Simulation summary

formula  space group  system  theory  remark  result  observed
W5Ti4  No. 164  -  EAM (force field)  -  atomic volume 16.6 Å³/atom  -
Ag2BaAs2  No. 139  at 1 GPa  r2SCAN meta-GGA  -  atomic volume 23.2 Å³/atom  Ag2BaAs2 (I4/mmm) at ambient pressure: volume = 23.02 Å³/atom (295 K, diffraction)
FeNb6Sb2  No. 189  -  DFT-LDA  doubtful: it includes the strain energy of another functional's geometry  ΔEf -0.17 eV/atom  -
Cu4AlGa3Te8  P1  -  GGA-PBEsol  doubtful: the gap is so narrow that the bands may be inverted  hole effective mass mh* harmonically averaged over directions 0.167 m₀  -
AlCaCuSe3  No. 8  -  SevenNet-l3i5 (machine-learned potential)  -  lowest zone-center optical phonon frequency (negative if imaginary) 42.75 1/cm  -
VReS2Se2  No. 187  on the lattice of ZrVS2Se2  rVV10  -  mean NN distance 2.524 Å; average Re-site bond length (6 nearest neighbors) 2.569 Å  -
AlSn5Co6  No. 65  +3.6% biaxial strain in the (010) plane  r2SCAN meta-GGA  -  unit-cell edge length a 4.509 Å; unit-cell parameter b 12.58 Å; cell length c 6.372 Å; D_calc 8.948 g/cm^3; mean NN distance 2.594 Å; minimum first-shell distance around Co 2.567 Å  -
SnCu8  No. 139  -  MS1  -  DOS within ~0.2 eV of EF 0.292 states/eV per atom  -
TiSeHBr  No. 160  -  r2SCAN+D3(BJ)  -  me* 1.24 m₀  -
ZrCoAs  P4/nmm  -  HSE06 hybrid DFT  -  ΔEf -0.06 eV/atom  -
Al2AuPd  No. 164  -  r2SCAN meta-GGA  doubtful: two programs disagree under PBEsol  cell length c 5.484 Å  -
C3H6N8  P-1  at 1 GPa  rVV10  -  lowest zone-center optical phonon frequency (negative if imaginary) 57.78 1/cm  -
InBi3S6  No. 160  at 1 GPa  DFT-LDA  -  atomic volume 23.3 Å³/atom  -
tungsten bronze Nb5LaK2O15  -  -3.6% biaxial strain in the (001) plane, other dimensions held  CHGNet 0.3.0+D3(BJ) (machine-learned potential)  -  energy relative to the unstrained structure 39.05 meV/atom; average in-plane normal stress (+ tensile, − compressive) -12.70 GPa  -
HfZr2VTe8  P2/m  -  HSE06+D3(BJ)  -  net magnetic moment μ 0.14 Bohr magnetons per atom  -
Sn2PN3  No. 4  -  r2SCAN meta-GGA  -  589 nm reflectivity 35.69 %; RI at 589 nm 3.483; imaginary refractive index (589 nm) 1.252; RI at 193 nm 2.166; imaginary refractive index (193 nm) 1.980  -
GeSi3C3  No. 160  at 5 GPa  MS-B86bl  -  DOS within ~0.4 eV of EF 0.180 states/eV per atom  -
RuCo2NiAl4  P4/mmm  -  GGA-PBEsol  -  C33 291.4 GPa; C44 137.1 GPa; maximum local spin moment 0.000 μ_B; Poisson's ratio from the Hill-averaged bulk and shear moduli 0.259; longitudinal wave velocity of the polycrystalline aggregate 7.109 km/s; vt (polycrystal) 4.054 km/s  -
CoCu2Ca2O2S2  No. 139  -  GGA-PBEsol  -  atomic volume 13.7 Å³/atom  -
Pu2InSi  P4/mmm  -  r2SCAN meta-GGA  not the ground state  DOS within ~0.4 eV of EF 1.396 states/eV per atom; maximum local spin moment 5.286 μ_B  -
Sn3Ge2  No. 44  -1.5% uniaxial strain along [001]  r2SCAN meta-GGA  -  d_max from Sn to its first coordination shell 2.823 Å; average strain perpendicular to the loading direction 0.459 %  -
La4WAs2Te  P2/m  -  r2SCAN+SOC  -  atomic volume 30.6 Å³/atom  -
Sn5STe4  No. 166  at 2 GPa  r2SCAN meta-GGA  -  (V − V0)/V0 -3.895 %  -
TiO  No. 189  -0.75% biaxial strain in the (0001) plane  AM05  doubtful: the average over energy may be far from the value at the Fermi level itself, and can even change the other way  DOS within ~0.2 eV of EF 0.175 states/eV per atom  -
K2BrI  No. 123  -  r2SCAN meta-GGA  -  bulk modulus 14 GPa  -
BiSc4TeSeS  No. 10  -  PET-OMAD-S (machine-learned potential)  without LO-TO splitting  highest phonon wavenumber at q = 0 (without LO–TO splitting) 310 1/cm  -
Al2Ru3Si  No. 65  -  r2SCAN+rVV10  -  calculated E_gap 0.00 eV  -
PdNiBaP4  No. 119  -1.5% uniaxial strain along [100], other dimensions held  HSEsol  -  DOS within ~0.2 eV of EF 0.230 states/eV per atom; energy relative to the unstrained structure 2.157 meV/atom; uniaxial stress σ (positive in tension) -2.367 GPa  -
HfZrGeO6  I4mm  -  MS-B86bl  doubtful: it includes the strain energy of another functional's geometry  ΔEf -2.42 eV/atom  -
Pb4MgSe4Te  No. 107  -  GGA-PBEsol  -  hole effective mass mh* harmonically averaged over directions 0.195 m₀  -
ScHf2As  Cmcm  -  LDA (VWN)  -  DOS within ~0.2 eV of EF 0.934 states/eV per atom  -
C8H20AuF6N4P  C2/m  at 3 GPa  SevenNet-l3i5+D3(BJ) (machine-learned potential)  -  atomic volume 8.2 Å³/atom  C8H20AuF6N4P (C2/m) at ambient pressure: volume = 9.40 Å³/atom (90 K, diffraction)